DFT results

Q: What does r2SCAN with the coupling to phonons give for CaZr2Pd9 in P4/mmm?
A: The γ (r2SCAN, with SOC correction if any) is 8.34 mJ/(mol K²).

Task: estimate the HSE result for Ti6Ga2O in Fm-3m.
Answer: calculated E_gap 0.3 eV

Task: estimate the r2SCAN+rVV10 result for NaLa(CO3)2 in Pmc21.
Answer: average volume per atom 12 A^3/atom

Q: What does DD-r2SCANH with spin-orbit coupling give for BaCa2Si3O9 in P-1?
A: The calculated E_gap is 8.5 eV.

Task: estimate the r2SCAN+rVV10 result for delafossite CuGaO2 in R-3m.
Answer: magnetic moment per atom 0.0 Bohr magnetons per atom

Q: What does GGA-PBEsol give for Hf2RuAl3 in P63/mmc?
A: The formation energy from the elements is -0.6 eV per atom.

Task: estimate the r²SCAN result for the (11-20) surface plane of γ2-Mn5Al8.
Answer: WF 4.3 eV

Task: estimate the r2SCAN+rVV10 result for the (112) surface plane of SnSe2 in I-42d.
Answer: γ_surf 0.5 J m-2

Q: What does HSE give for Rb3DyNb2O8 in P-3m1 (remark: 4f levels left out)?
A: The calculated E_gap is 5.9 eV.

Q: What does r²SCAN give for Ni6BeSi in P4/mmm?
A: The mass density is 7.98 g cm⁻³, the energy above the convex hull of competing phases is 42 meV atom⁻¹, the energy of cohesion is 4.84 eV per atom and the DOS at EF is 0.50 per eV per atom.

Q: What does r2SCANh give for ordered Mg0.5Zn0.5S in P-4m2?
A: The magnetic moment per atom is 0.0 Bohr magnetons per atom.

Q: What does r2SCAN, with independent particles give for Hf2ZnN in P63/mmc?
A: The k (film, λ = 193 nm) is 1.64, the refractive index n of the film at 193 nm is 2.17 and the layer thickness d (OD = 3, λ = 193 nm) is 64 nm.

Task: estimate the HSE result for Y6WO12 in R-3.
Answer: largest principal value of the lattice thermal conductivity tensor at 300 K (HSE06) 4.85 W/mK

Task: estimate the r²SCAN result for the (101) surface of Ag2MgSiTe4 in I-4.
Answer: γ_surf 0.3 J m-2

Q: What does phonons at Γ and the response to a field (r2SCAN) give for Au2TeS in Cm?
A: The static dielectric constant used in AMSET is 13.4 and the effective polar phonon frequency in energy units is 23 meV.

Task: estimate the r²SCAN result for Ni6Zn2C in Fm-3m.
Answer: width of the hyperbolic energy window 0.00 eV, chroma 8, L* 77, redness (a*) -1, b* (yellowness/blueness) 8 and plasma energy (minimum over polarisation directions) 2.23 eV

Task: estimate the r²SCAN result for CdGa4As4S in R3m (temperature: 300).
Answer: r2SCAN BTE lattice thermal conductivity along c at 300 K 9.47 W/mK

Q: What does TASK give for Li3BaP2 in C2/m?
A: The calculated difference between the minimum direct gap and the fundamental gap with the TASK functional is 0.28 eV.

Q: What does r2SCAN+rVV10 give for ordered Hf0.5Zr0.5S in R-3m?
A: The formation energy from the elements is -1.5 eV per atom.

Q: What does Boltzmann equation in r2SCAN give for LaMnSbO in P4/nmm?
A: The r2SCAN coherence fraction κC/(κP + κC) at 300 K is 1.29 % and the r2SCAN average phonon linewidth-to-frequency ratio at 300 K is 1.5 %.

Task: estimate the Boltzmann equation in r2SCAN+rVV10, with K's mass set to 234 result for K2MgTe2 in Ibam (temperature: 300, mass of: K, mass: 234.0).
Answer: r2SCAN Boltzmann-transport lattice thermal conductivity κ_lat at 300 K, averaged over x, y and z, with the mass of one element artificially changed 0.59 W/mK, largest principal value of the r2SCAN BTE lattice thermal conductivity tensor at 300 K with the mass of one element artificially altered 0.88 W/mK, lattice thermal conductivity along the least conductive direction at 300 K (BTE, r2SCAN, one element's atomic mass modified) 0.40 W/mK, lattice thermal conductivity anisotropy κ_max/κ_min at 300 K with one element's mass changed (BTE, r2SCAN) 2.21, r2SCAN BTE isotope-pure κph at T = 300 K, averaged over directions, with one element assigned a different mass 0.60 W/mK and mean relative phonon linewidth at 300 K (BTE, r2SCAN, one element's mass changed) 4.41 %

Q: What does HSE give for Ag2CdGeO4 in Pmn21 (wavelength: 1000)?
A: The refractive index n at 1000 nm from the HSE06 band structure is 2.03 and the birefringence at 1000 nm from the HSE06 band structure is 0.059.

Q: What does Boltzmann equation in r2SCAN+rVV10, with Cu's mass set to 107.9 give for CuGa2AsSe2 in I-4m2 (temperature: 300, mass of: Cu, mass: 107.9)?
A: The relative coherence contribution to the lattice thermal conductivity at 300 K (BTE, r2SCAN, one element's mass changed) is 1.00 %, the 4-phonon to total scattering rate ratio τ_4ph⁻¹/τ_tot⁻¹ for heat-carrying modes with one element's mass rescaled (phonon BTE, r2SCAN, 300 K) is 14.0 %, the mean free path above which phonons carry half of the heat at 300 K (Boltzmann transport equation, r²SCAN, altered mass for one element) is 126.3 nm, the r2SCAN phonon thermal conductivity in the a direction at 300 K from Boltzmann transport theory with one element's mass artificially altered is 8.67 W/mK, the b-axis lattice thermal conductivity at 300 K (BTE, r2SCAN) with the atomic mass of one element changed is 8.67 W/mK and the r²SCAN Boltzmann transport lattice thermal conductivity κ_lat along c at 300 K with an artificial mass for one element is 4.84 W/mK.

Q: What does Boltzmann equation in r2SCAN+rVV10 give for CdBeSe2 in I-42d (temperature: 300)?
A: The average lattice thermal conductivity at 300 K from the Boltzmann transport equation with r2SCAN is 7.29 W/mK, the lattice thermal conductivity along the least conductive direction at 300 K (BTE, r2SCAN) is 6.31 W/mK, the lattice thermal conductivity anisotropy ratio κ_max/κ_min at 300 K (BTE, r2SCAN) is 1.23, the r2SCAN Boltzmann-equation mean phonon linewidth relative to frequency at 300 K is 0.88 % and the proportion of κL due to wave-like phonon tunnelling at 300 K (Boltzmann equation, r2SCAN) is 1.56 %.

Measurements on Li2CdSnS4 (Pmn21) find a volume of 22.48 Å³/atom (296 K, diffraction).
Q: What does HSE give for wurtz-stannite Li2CdSnS4?
A: The average volume per atom is 23 A^3/atom.

Task: estimate the HSE result for BiScTe3 in R3m.
Answer: calculated Eg (direct) 1.44 eV and calculated band gap in the presence of spin-orbit coupling 0.00 eV

Task: estimate the HSE result for YCu2ScTe4 in P2/m.
Answer: formation energy from the elements -1.0 eV per atom

Q: What does r²SCAN give for the (10-11) surface of Zr2CS MAX phase in P63/mmc?
A: The γ_surf is 2.0 J m-2.

Q: What does DD-r2SCANH with spin-orbit coupling give for Tl2BaO2 in R-3m?
A: The calculated E_gap is 2.7 eV.

Task: estimate the r2SCAN, of the electrons alone, at long wavelengths result for Ba2Lu2O5 in Ima2.
Answer: Δn 0.010 and refraction index 1.947

Q: What does HSE give for ordered Sc3.5In1.5N in Cmmm (temperature: 750) (remark: without scattering by electrons; metallic, and in good metals electrons carry most of the heat; the lattice part leaves out scattering by electrons, so may be too high)?
A: The maximum directional lattice thermal conductivity κ_lat at T = 750 K (BTE with HSE06 force constants) is 3.60 W/mK, the isotropic average of κl at 750 K in the absence of isotopic disorder (HSE06 Boltzmann transport calculation) is 2.96 W/mK, the a-axis lattice thermal conductivity at 750 K (BTE, HSE06) is 3.43 W/mK, the lattice thermal conductivity along the b axis at 750 K from the Boltzmann transport equation with HSE06 is 1.85 W/mK and the HSE06 κph(750 K) along the crystallographic c axis from the Peierls–Boltzmann equation is 3.60 W/mK.

Task: estimate the GGA-PBEsol result for the (114) surface plane of Ti3Ni13 in P4/mmm.
Answer: γ_surf 2.4 J m-2